tetragonal InCoMn₂N (space group P4/mmm, #123), under biaxial strain of +2% in the (001) plane
functional: DFT-LDA
net spin moment: 0.53 Bohr magnetons per atom

monoclinic ReSnS₄ (space group C2/m, #12), under 6 GPa
functional: r2SCAN+rVV10
net spin moment: 0.00 Bohr magnetons per atom

gamma-MnS (space group P6₃mc, #186), under 0.5 GPa
functional: PBEsol+SOC
remark: not the ground state
net spin moment: 2.43 Bohr magnetons per atom

Heusler Co₂MnSi (space group Fm-3m, #225), under biaxial strain of +2% in the (111) plane, other dimensions fixed
functional: GGA-PBEsol
net spin moment: 1.25 Bohr magnetons per atom
measured: unstrained Co2MnSi (L2_1 full Heusler, Fm-3m): saturation moment per atom = 1.248 μB (100 K, SQUID magnetometry)

MoMn2Ga (space group Fm-3m)
functional: GGA-PBEsol
net spin moment: 0.24 Bohr magnetons per atom

rhombohedral CuPtCo₃ (space group R3m, #160), under 10 GPa
functional: GGA-PBEsol
net spin moment: 1.05 Bohr magnetons per atom

cubic CoRuMoNb (space group F-43m, #216), [111] axis strained by +2.4%, remaining dimensions unchanged
functional: r²SCAN
net spin moment: 0.76 Bohr magnetons per atom

monoclinic MnC₂N₂S₂ (space group C2/m, #12), moments aligned in the same direction
functional: rev-vdW-DF2
net spin moment: 0.71 Bohr magnetons per atom

orthorhombic FeMnSr₃O₇ (space group Cmcm, #63)
functional: HSE
remark: not the ground state
net spin moment: 0.58 Bohr magnetons per atom

tetragonal Zr₂Pr₂O₅S₂ (space group I4/mmm, #139), under biaxial strain of +3% in the (001) plane, other dimensions fixed
functional: GGA-PBEsol
net spin moment: 0.36 Bohr magnetons per atom

monoclinic NiPt₂Rh₃ (space group C2/m, #12)
functional: GGA-PBEsol
net spin moment: 0.19 Bohr magnetons per atom

monoclinic Co₃FeSi₂ (space group C2/m, #12), 47% unlike-species pairs, C2/m ordering
functional: GGA-PBEsol
net spin moment: 0.70 Bohr magnetons per atom

orthorhombic InZnEu (space group Imm2, #44)
functional: GGA-PBEsol
net spin moment: 2.33 Bohr magnetons per atom
measured: InZnEu (alloy, Imma): saturation moment per atom = 2.333 μB (in a saturating field, 5 K, magnetisation)

tetragonal Fe₃RhTa₄ (space group P4/mmm, #123), under +2.25% shear between [100] and [001]
functional: GGA-PBEsol
net spin moment: 0.43 Bohr magnetons per atom

orthorhombic Ni₃Cr (space group Pmmm, #47)
functional: GGA-PBEsol
remark: doubtful
net spin moment: 0.10 Bohr magnetons per atom

FeMn2S4 (space group C2/m)
functional: HSE
remark: doubtful: the cell isn't fully relaxed
net spin moment: 1.71 Bohr magnetons per atom

cubic ZnMnIn₂F₆ (space group Fm-3m, #225), uniaxial strain ε = -1% along [110]
functional: PBEsol+U
net spin moment: 0.50 Bohr magnetons per atom

tetragonal HfMnCu₂S₄ (space group I-42m, #121), under biaxial strain of +1% in the (010) plane
functional: r2SCAN+rVV10
net spin moment: 0.00 Bohr magnetons per atom

tetragonal PtFe₅Mn₂ (space group P4mm, #99)
functional: vdW-DF2
net spin moment: 1.95 Bohr magnetons per atom

monoclinic Au₈Fe₃ (space group C2/m, #12), opposite spins on successive (010) layers
functional: r2SCAN+rVV10
net spin moment: 0.00 Bohr magnetons per atom

hexagonal InCo₃AuNi (space group P-6m2, #187)
functional: LAK
net spin moment: 0.99 Bohr magnetons per atom

WCo2Rh (space group I4/mmm), at 5 GPa
functional: WC
net spin moment: 0.00 Bohr magnetons per atom

hexagonal MnCN₂ (space group P6₃/mmc, #194)
functional: rMS-RPBEl
remark: not the ground state
net spin moment: 1.25 Bohr magnetons per atom

tetragonal Fe₂MnSi (space group P4/mmm, #123), 120° spiral spin structure
functional: DFT-LDA
net spin moment: 0.00 Bohr magnetons per atom
measured: Fe2MnSi (Fm-3m): saturation moment per atom = 0.525 μB (magnetization)